{"formula": "pyrochlore Y₂Ge₂O₇", "sg": "Fd3̄m", "xc": "an estimate of Ce³⁺'s light (r2SCAN+U ΔSCF and a learned potential's force constants)", "estimated Stokes shift of the Ce³⁺ emission [eV]": 0.20, "predicted full width at half maximum of each of the two Ce³⁺ emission sub-bands at 300 K [meV]": 190}
{"formula": "triclinic Li₂CaMgAl₂N₄", "sg": "P1̄", "xc": "an estimate of Ce³⁺'s light (PBEsol ΔSCF and a learned potential's force constants)", "estimated Stokes shift of the Ce³⁺ emission [eV]": 0.17, "predicted full width at half maximum of each of the two Ce³⁺ emission sub-bands at 300 K [meV]": 182}
{"formula": "rhombohedral RbSrCl₃", "sg": "R3̄", "xc": "an estimate of Ce³⁺'s light (r2SCAN+U ΔSCF and a learned potential's force constants)", "estimated Stokes shift of the Ce³⁺ emission [eV]": 0.20, "predicted full width at half maximum of each of the two Ce³⁺ emission sub-bands at 300 K [meV]": 173}
{"formula": "SrCaBN2Cl", "sg": "Pnma", "xc": "an estimate of Ce³⁺'s light (r2SCAN+U ΔSCF and a learned potential's force constants)", "estimated Stokes shift of the Ce³⁺ emission [eV]": 0.28, "predicted full width at half maximum of each of the two Ce³⁺ emission sub-bands at 300 K [meV]": 213}